{"formula": "monoclinic Al1 Ga2 In2 P5", "sg": "No. 8", "case": "-2% biaxial strain in the (010) plane", "xc": "PBEsol", "computed lowest direct bandgap [eV]": 1.454}
{"formula": "molybdenum diselenide", "case": "atomically thin sheet", "xc": "PBEsol", "computed lowest direct bandgap [eV]": 1.584}
{"formula": "cubic strontium hafnate", "sg": "No. 221", "xc": "SCAN", "computed lowest direct bandgap [eV]": 4.585, "lab value": "SrHfO3 (Pnma): band gap = 6.1 eV (film, spectroscopic ellipsometry)"}
{"formula": "rhombohedral Cu1 I4 Na3", "sg": "No. 166", "case": "on the lattice of Ag3CuI4", "xc": "PBE", "computed lowest direct bandgap [eV]": 1.989}
{"formula": "LaCu2InO4", "sg": "C2/m", "case": "-1% biaxial strain in the (001) plane", "xc": "HSE03", "computed lowest direct bandgap [eV]": 2.285}
{"formula": "trigonal Al1 Ga1 P1 Sb1", "sg": "No. 156", "xc": "PBE+D3", "computed lowest direct bandgap [eV]": 0.261}
{"formula": "orthorhombic Al1 In2 N3", "sg": "No. 36", "case": "+3% biaxial strain in the (001) plane", "xc": "HSE06@PBE", "computed lowest direct bandgap [eV]": 1.332}
{"formula": "Pt1 S1 Se3 Zr1", "case": "atomically thin sheet", "xc": "HSE06@PBE", "computed lowest direct bandgap [eV]": 1.428}
{"formula": "M'-lutetium tantalate", "sg": "No. 13", "case": "at 5 GPa", "xc": "HSE06@PBE", "computed lowest direct bandgap [eV]": 6.268}
{"formula": "trigonal Pb3 Se1 Te2", "sg": "No. 156", "xc": "HSE06", "computed lowest direct bandgap [eV]": 1.329}
{"formula": "monoclinic Al4 F3 N3", "sg": "No. 5", "case": "-1% biaxial strain in the (001) plane", "xc": "HSE06@PBE", "computed lowest direct bandgap [eV]": 4.567}
{"formula": "trigonal C4 Ge1 Si3", "sg": "No. 156", "case": "at 5 GPa", "xc": "HSE06@PBE", "computed lowest direct bandgap [eV]": 3.674}